First-principles data

Compound, Space group, Functional, Volume [Å³ per atom], experiment
NaNCO, R3m, SCAN, 13.5, volume = 13.93 Å³/atom (diffraction)
rock-salt SnAs, -, MACE-MPA-0 (machine-learned potential), 23.9, -